crystal & symmetry & system & method & remark & result & measured \\
\hline
Ni$_5$Al$_3$ & P3m1 & - & HISS & doubtful: the cell isn't fully relaxed & DOS near E$_F$ (about ±0.2 eV) 0.295 states/eV per atom; electron spin polarization in an energy window around E$_F$ -9.04 %; highest spin magnetic moment among all atomic sites 0.981 μB & - \\
Sb$_2$SeS$_2$ & - & free-standing 2D crystal, ε$_{biax}$ = -1.5% in plane & PBEsol+D3(BJ) & - & electron affinity (EA) 4.24 eV & - \\
CsGdS$_2$ & P6$_3$/mmc & - & DFT-LDA & - & net magnetization 1.75 μ_B/atom & - \\
L12 Ni$_3$Fe & - & - & WC & - & net magnetization 1.18 μ_B/atom & saturation moment per atom = 1.183 μB (magnetic induction) \\
C$_4$H$_{12}$CuN$_2$O$_4$ & P2$_1$/c & P = 0.5 GPa & DD-r2SCANH & - & highest spin magnetic moment among all atomic sites 0.768 μB & - \\
Bi$_2$GeO$_5$ & Cmc2$_1$ & - & DFT (PBEsol) & - & heat of formation -1.52 eV per atom & - \\
HfTa4MoSi4 & P4/m & - & TPSS & doubtful: it includes the strain energy of another functional's geometry & heat of formation -0.59 eV per atom & - \\
double perovskite Ca$_3$WO$_6$ & - & -1.2% uniaxial strain parallel to [100] & DFT (PBEsol) & doubtful & orientationally averaged effective hole mass (harmonic average) 4.027 m0 & - \\
Ti5Rh & C2/m & +1.12% shear strain between [001] and [010] & DFT (PBEsol) & - & DOS near E$_F$ (about ±0.2 eV) 1.425 states/eV per atom; strain energy per atom 0.411 meV atom⁻¹; σ$_{shear}$ 0.747 GPa & - \\
Zn$_8$SeTe$_7$ & Pmm2 & - & hybrid DFT (HSE06) & - & calculated band gap E$_g$ 2.00 eV & - \\
CsCuCoS2 & I-4m2 & - & DFT (PBEsol) & - & calculated band gap E$_g$ 0.00 eV & - \\
Hf$_8$NiPd & P4/mmm & +2% uniaxial strain parallel to [110] & optB88-vdW & - & calculated band gap E$_g$ 0.00 eV & - \\
MgCdTe2 & P4/mmm & - & r2SCAN+D4 & - & V/N 27.0 Å^3/atom & - \\
RhPd$_3$ & Pmmn & - & vdW-DF-cx & - & calculated band gap E$_g$ 0.00 eV & - \\
Ti$_6$IrPt & Pm-3 & - & SevenNet-l3i5 (machine-learned potential) & - & incompressibility 172 GPa & - \\
Ti4IrCo & P4/mmm & - & SevenNet-0 (machine-learned potential) & - & lowest Γ-point phonon frequency excluding acoustic modes (imaginary reported as negative) 72.05 1/cm & - \\
MnNi$_6$Zn & P4/mmm & - & DFT (PBEsol) & - & DOS near E$_F$ (about ±0.2 eV) 1.221 states/eV per atom; electron spin polarization in an energy window around E$_F$ -4.72 %; highest spin magnetic moment among all atomic sites 2.914 μB & - \\
AlB$_3$N$_2$P$_2$ & - & free-standing 2D crystal & DFT-LDA & doubtful & VBM depth below vacuum 5.58 eV & - \\
MnFe$_{11}$Ag$_4$Pd$_2$Ni$_2$ & I4mm & - & PET-OMat-S (machine-learned potential) & - & elastic stiffness constant C$_{44}$ 69.53 GPa; Poisson's ratio (Voigt–Reuss–Hill average) 0.319; v$_L$ (polycrystal) 4.218 km s⁻¹; S-wave velocity of the polycrystalline material 2.173 km s⁻¹; Debye temperature derived from elastic moduli 304.5 K & - \\
BaSi7P10 & P1 & - & WC & - & calculated band gap E$_g$ 0.66 eV & - \\
LiSr2AgO4 & P4/mmm & - & SevenNet-l3i5 (machine-learned potential) & - & elastic stiffness constant C$_{44}$ 27.28 GPa; Poisson's ratio (Voigt–Reuss–Hill average) 0.271; v$_L$ (polycrystal) 5.016 km s⁻¹; S-wave velocity of the polycrystalline material 2.813 km s⁻¹; Debye temperature derived from elastic moduli 383.1 K & - \\
LaYScAlO$_6$ & R3 & - & DFT (PBEsol) & without LO-TO splitting & highest phonon wavenumber at q = 0 (without LO–TO splitting) 712 1/cm & - \\
C5H5ClIAs & P21/m & - & rVV10 & - & heat of formation -0.01 eV per atom & - \\
CrRhF6 & P-31c & - & hybrid DFT (HSE06) & - & net magnetization 0.38 μ_B/atom & - \\
VHfCN & R3m & - & DFT (r2SCAN) & - & lattice parameter a 3.096 Å; lattice constant c 15.04 Å; calculated density 10.19 g cm⁻³; mean NN distance 2.152 Å; shortest V–X distance (X in the first shell) 2.104 Å; distance from vanadium to the furthest atom in its first coordination sphere 2.177 Å & - \\
CoNiV$_2$Sb$_4$ & P-3m1 & - & DFT (r2SCAN) & - & DOS near E$_F$ (about ±0.2 eV) 0.731 states/eV per atom & - \\
Ta$_2$Nb$_2$CrN$_5$ & P-6m2 & - & DFT (r2SCAN) & - & calculated density 10.70 g cm⁻³; mean NN distance 2.186 Å; lattice parameter a 2.922 Å; lattice constant c 14.06 Å; mean distance between the chromium site and the 6 closest atoms 2.121 Å & - \\
ScBr2I & C2/m & - & r2SCAN+D3(BJ) & - & calculated min. direct gap 2.963 eV & - \\
SnGe$_6$Se$_3$S$_2$Te$_2$ & Imm2 & P = 4 GPa & SOGGA11 & - & V/N 21.0 Å^3/atom & - \\
TiPtSe$_2$Te$_2$ & P3m1 & - & rev-vdW-DF2 & - & V/N 24.1 Å^3/atom & - \\
HgMoF$_6$ & P6$_3$/mmc & - & DFT (PBEsol) & - & heat of formation -2.15 eV per atom & - \\
Y$_2$PtZn & P4/mmm & - & DFT (PBEsol) & - & incompressibility 87 GPa & - \\